DFT results

YGe₂SbTe₅ (P3m1), P3m1 atomic arrangement with 40% mixed pairs
functional: rVV10
volume: 32.1 Å³ per atom

NbAs (I41md), +3.6% uniaxial strain along [001]
functional: PBEsol
lattice constant a: 3.405 Å
lattice constant c: 12.01 Å
density: 8.008 g/cm³
mean distance to the nearest neighbour: 2.610 Å
shortest distance from As to its first shell of neighbours: 2.610 Å
longest distance from As to its first shell of neighbours: 2.622 Å
lab value: unstrained NbAs (NbAs type, I41md): a = 3.452, c = 11.68 Å; unstrained NbAs (tetragonal, I41md): density 7.93 g/cm³

ordered Sn₀.₅Si₀.₅O₂ (C2), biaxially strained by +2.4% in the (010) plane
functional: HSE06@PBE
theoretical band gap: 4.03 eV

TiBiO₃ (Pm3̄m)
functional: PBEsol
formation energy: -2.05 eV per atom

MgO (Fm-3m), +2% uniaxial strain along [111]
functional: WC
mean electron effective mass: 0.34 electron masses

Ga₄AsN₃ (P4̄3m)
functional: GFN1-xTB (tight binding)
bulk modulus: 84 GPa

CaZn2 (P6/mmm), -2% biaxial strain in the (0001) plane
functional: MACE-MPA-0 (machine-learned potential)
energy relative to the unstrained cell: 4.791 meV/atom
mean in-plane stress, positive in tension: -1.747 GPa

PbSi₄C₅ (R3m), under uniaxial strain of -0.5% in the [0001] direction
functional: PBE
mean transverse strain: 0.066 %

ordered Hf₀.₇₅Ti₀.₂₅O₂ (P4̄m2)
functional: r2SCAN
volume: 10.7 Å³ per atom

VHfSe₄ (Pc)
functional: PBEsol
net magnetic moment: 0.17 μB per atom

Al₂CoTi (I4/mmm)
functional: PBEsol
theoretical band gap: 0.00 eV

MgZnO2 (P3m1), +2% biaxial strain in the (10-10) plane, other dimensions held
functional: HSE06@PBE
theoretical band gap: 3.28 eV
lab value: Mg0.5Zn0.5O (alloy): band gap 4.5 eV (film)

ordered Sc₀.₅In₀.₅N (P3m1)
functional: r2SCAN
remark: without LO-TO splitting
highest zone-center phonon frequency: 572 cm⁻¹

FeMnBr₄, nanosheet
functional: PBEsol
density of states at the Fermi level: 0.878 states/eV per atom
spin polarisation near the Fermi level: -100 %
largest spin moment on one atom: 4.342 μB

In₂FeCa₂O₆ (C2/m)
functional: PBE+U
volume: 13.8 Å³ per atom

ZrLi₂N₂ (P3̄m1), +3% [112̄0] uniaxial strain, lateral dimensions fixed
functional: HSE06@PBE
theoretical smallest direct gap: 3.709 eV

ordered Sn₀.₅Ge₀.₅S₀.₂₅Se₀.₇₅ (R3̄m), biaxially strained by +1.6% in the (0001) plane
functional: PET-MAD-S 1.6 (machine-learned potential)
volume: 24.5 Å³ per atom

monoclinic WO₃ (P2₁/c), biaxially strained by +1% in the (001) plane
functional: HSE06@PBE
theoretical band gap: 2.93 eV
lab value: unstrained WO3 (P21/c): band gap 2.6 eV

Pt₂CoFe (Cmmm)
functional: EAM (force field)
volume: 12.8 Å³ per atom

IrAsI, nanosheet
functional: PBEsol
density of states within about 0.2 eV of the Fermi level: 0.847 states/eV per atom

SnGeO4 (Pmn21), -1% biaxial strain in the (010) plane
functional: PBE
longest distance from O to its first shell of neighbours: 2.109 Å

CaBGeP (P4/nmm)
functional: PBEsol
theoretical band gap: 0.00 eV

Re₃B (Cmcm), P = 20 GPa
functional: PBEsol
volume: 11.7 Å³ per atom
lab value: Re3B (Cmcm) at ambient pressure: volume 12.21 Å³/atom (diffraction)

NiPtCo₂Si₄ (Pm), P = 3 GPa
functional: PBEsol
theoretical band gap: 0.00 eV